DFT results

When the (201) surface of Cs2In7Sb (P-4m2) is calculated with DFT-r2SCAN, the surface energy is 0.38 J/m2.
We ran Boltzmann equation in r2SCAN+rVV10 on half-Heusler ZrNiSn (F-43m) (temperature: 900) and found that its mean lattice thermal conductivity at 900 K by the Boltzmann equation in r2SCAN is 5.99 W/(m K), its lattice thermal conductivity in its worst direction at 900 K by the Boltzmann equation in r2SCAN is 5.99 W/(m K), its ratio of the best direction's lattice thermal conductivity to the worst's at 900 K by the Boltzmann equation in r2SCAN is 1.00, its mean width of the phonons, as a share of their frequency, at 900 K by the Boltzmann equation in r2SCAN is 1.84 % and its share of the lattice thermal conductivity that is tunnelling between modes at 900 K by the Boltzmann equation in r2SCAN is 2.65 %.
We ran the Boltzmann equation for a metal (r2SCAN, scaled by Ziman's formula, with PBEsol's spin-orbit correction) on HfZr3C4 (#221) and found that its phonon-limited resistivity at 77 K by Ziman's formula in r2SCAN, with any correction for spin-orbit coupling is 0.92 μΩ cm.
We ran DFT-r2SCAN on Zn3BeS4 (I-42m) and found that its volume is 18.1 Å³/atom.
When Sr2Zn3As2O2 (#139) is calculated with DFT-HSE06, the complexity factor of the holes in HSE06 is 1.9, the hole mass in HSE06, in the lightest direction is 0.35 mₑ, the hole mass in HSE06, in the heaviest direction is 10.14 mₑ, the least vertical distance from the holes' band to the next, near its edge, in HSE06 is 0.17 eV, the assured complexity factor of the holes in HSE06 is 1.9 and the assured density-of-states mass of the holes in HSE06 is 0.78 mₑ.
We ran r2SCAN+U on CsNiCrF6 (#74) and found that its formation energy is -2.88 eV/atom.
When YBiSe3 (R3m) is calculated with r2SCAN+rVV10, the lattice thermal conductivity along a at 300 K by the Boltzmann equation in r2SCAN is 3.93 W/(m K), the lattice thermal conductivity along b at 300 K by the Boltzmann equation in r2SCAN is 3.93 W/(m K), the free path beyond which half of the heat is carried at 300 K by the Boltzmann equation in r2SCAN is 40.1 nm, the share of the heat-carrying phonons' scattering that is by four-phonon collisions at 300 K by the Boltzmann equation in r2SCAN is 6.5 % and the lattice thermal conductivity in its best direction at 300 K by the Boltzmann equation in r2SCAN is 3.93 W/(m K).
Measurements on MgGeO3 (R-3) find a density of 4.97 g/cm³ (ilmenite). Measurements on MgGeO3 (Pbca) find an optical gap of 5.68 eV (polycrystal, 295 K, diffuse reflectance). When ilmenite-type MgGeO3 (R-3) is calculated with r2SCANh, the calculated least direct gap is 6.05 eV, the calculated band gap with spin-orbit coupling is 5.92 eV, the density is 5.01 g/cm³ and the energy above competing phases is 9 meV/atom.
Experimentally, ZnTiO3 (R-3) has a band gap of 3.06 eV. We ran GW (G0W0 from r2SCAN) on ecandrewsite (ZnTiO3) (start: r²SCAN) and found that its calculated band gap is 5.12 eV.
We ran r2SCAN+rVV10 on Tm2GeTe (R-3m) and found that its free path beyond which half of the heat is carried at 300 K by the Boltzmann equation in r2SCAN is 44.4 nm and its share of the heat-carrying phonons' scattering that is by four-phonon collisions at 300 K by the Boltzmann equation in r2SCAN is 11.0 %.
When Sc3SnB (#221) is calculated with the Boltzmann equation for a metal (on r2SCAN's electron-phonon coupling, with PBEsol's spin-orbit correction), the mean free path of electrons at 300 K in r2SCAN, with any correction for spin-orbit coupling is 11.2 nm, the phonon-limited resistivity at 300 K is 59.38 μΩ cm, the resistivity at 300 K of a square wire 8 nm wide in r2SCAN, with any correction for spin-orbit coupling is 133.2 μΩ cm, the Drude lifetime of the electrons at 300 K in r2SCAN, with any correction for spin-orbit coupling is 36.6 fs, the ratio of the highest to the lowest resistivity by direction in r2SCAN, with any correction for spin-orbit coupling is 1.00 and the phonon-limited resistivity at 300 K along the best direction in r2SCAN, with any correction for spin-orbit coupling is 59.38 μΩ cm.
Measurements on CdSnP2 (I-42d) find a formation enthalpy of -89.8 kJ/mol. When chalcopyrite CdSnP2 (#122) is calculated with DFT-HSE06, the formation energy is -0.17 eV/atom.
We ran r2SCAN+rVV10 on K2Cd3Te4 (#62) and found that its volume is 34.6 Å³/atom.
When LiHfON (#123) is calculated with DFT-r2SCAN, the volume is 10.2 Å³/atom.
When GeSiSe3 (#12) is calculated with ensemble Monte Carlo (on r2SCAN's valleys corrected by HSE06), the fall of the electrons' velocity between the field of its maximum and twice that field is 20 %, the maximum drift velocity of electrons is 1.42 10⁷ cm/s, the field at which electrons reach 90% of their maximum velocity is 60 kV/cm, the electron mobility along the field by Monte Carlo is 330 cm²/(V s), the field at the electrons' peak velocity is 89 kV/cm and the mean energy of electrons at 20 kV/cm is 0.047 eV.
When MgZn2Te3 (#9) is calculated with strained cells' stresses (r2SCAN+rVV10), the longitudinal modulus, as AMSET was given it is 73 GPa.
When a (211) slab of KAlTe2 (#140) is calculated with r2SCAN+rVV10, the surface energy is 0.38 J/m2.
We ran r2SCAN+U on SrV2O5 (#59) (remark: without scattering by spins) and found that its lattice thermal conductivity along a at 300 K by the Boltzmann equation in r2SCAN+U is 10.03 W/(m K), its lattice thermal conductivity along b at 300 K by the Boltzmann equation in r2SCAN+U is 7.08 W/(m K), its lattice thermal conductivity along c at 300 K by the Boltzmann equation in r2SCAN+U is 4.57 W/(m K), its lattice thermal conductivity in its best direction at 300 K by the Boltzmann equation in r2SCAN+U is 10.03 W/(m K) and its mean lattice thermal conductivity with one isotope of each element at 300 K by the Boltzmann equation in r2SCAN+U is 7.26 W/(m K).
We ran r2SCAN+rVV10 on ZnAlPSe (#29) and found that its density is 3.93 g/cm³, its energy above competing phases is 10 meV/atom and its cohesive energy is 3.69 eV/atom.
When RbLaW2O8 (#12) is calculated with an independent-particle absorption spectrum (r2SCAN, shifted to HSE06's gap), the calculated height of the onset of absorption above the band gap is 0.06 eV, the birefringence at 589 nm is 0.025 and the refractive index at 589 nm is 2.05.
We ran r2SCAN+rVV10 on AgGe2Te3 (#71) and found that its bulk modulus is 61 GPa.
When ScInF6 (#148) (temperature: 100) is calculated with DFT-r2SCAN, the lattice thermal conductivity along c at 100 K by the Boltzmann equation in r2SCAN is 14.83 W/(m K).
When Y6RuSe5 (#12) is calculated with time-dependent r2SCAN, the main peak of electron energy loss by TDDFT is 16.9 eV.
We ran G0W0 with spin-orbit coupling on LaHS (#194) and found that its calculated band gap is 3.74 eV.
We ran phonons at Γ and the response to a field (r2SCAN) on MgTe (#216) and found that its static permittivity, as AMSET was given it is 7.3 and its polar phonon's effective energy is 36 meV.
When AgAlTeS (#9) is calculated with HSEsol, the static dielectric constant is 8.5.
We ran DFT-r2SCAN on NiSn(BO3)2 (R-3) (remark: the magnetic order is undecided) and found that its largest atomic moment is 1.70 μB, its magnetisation is 0.25 T and its lead of parallel spins over the best other order is 0.0 meV per magnetic atom.
When B2O3 (P3121) is measured, the band gap is 9.0 eV (α, hexagonal). We ran DD-RSH-CAM on alpha-B2O3 (#152) and found that its calculated band gap is 11.37 eV.
We ran DFT-r2SCAN on MgPd4Pt (#65) and found that its shear modulus is 57 GPa and its Young's modulus is 154 GPa.
When Ag3Pb2Cl7 (#36) is calculated with r2SCAN+rVV10, the shear modulus is 8 GPa and the Young's modulus is 22 GPa.
When zircon-type LuPO4 (I41/amd) is calculated with HSEsol, the static dielectric constant is 8.3.
We ran DFT-r2SCAN on CaFe2O4-type CaGa2O4 and found that its lattice thermal conductivity in its best direction at 600 K by the Boltzmann equation in r2SCAN is 5.31 W/(m K).